Simulation summary

At the PBEsol level, ZnSe [R3m] (remark: without LO-TO splitting) shows a highest optical phonon frequency at Γ of 239 1/cm. In the lab, ZnSe (zincblende, F-43m) shows a highest zone-centre phonon of 207 cm⁻¹ (Raman scattering). According to G0W0+BSE, Zn₂CdMgSe₄ [#111] has a 589 nm refractive index with excitonic contributions included of 2.613.